formula & space group & system & theory & remark & calculated smallest direct gap [eV] & measured \\
\hline
LiH2N & I-4 & - & r²SCAN+D3(BJ) & - & 4.286 & - \\
SrCaTi2O6 & I-42m & -1.5% biaxial strain in the (001) plane & GGA-PBEsol & - & 2.331 & - \\
BC2P & P2221 & -3.6% uniaxial strain along [100] & GW (G₀W₀@PBE) & - & 1.498 & - \\
gallia & R-3c & on the lattice of Al2O3 & AM05 & - & 4.144 & unstrained Ga2O3 (α (corundum), R-3c): smallest direct gap = 5.3 eV \\
CdHgTe2 & P3m1 & at 1 GPa & PW91 & doubtful: the gap is so narrow that the bands may be crossed or inverted & 0.048 & - \\
double perovskite strontium magnesium tungstate & I4/m & - & HSE06@PBE & - & 4.864 & optical gap = 3.6 eV (onset of absorption, approximate) \\
AlN & Fm-3m & -0.8% biaxial strain in the (111) plane & HSE & - & 7.553 & AlN (F-43m): smallest direct gap = 5.93 eV (film, spectroscopic ellipsometry) \\
cubic cesium lead tribromide & - & - & DFT-LDA & - & 1.466 & - \\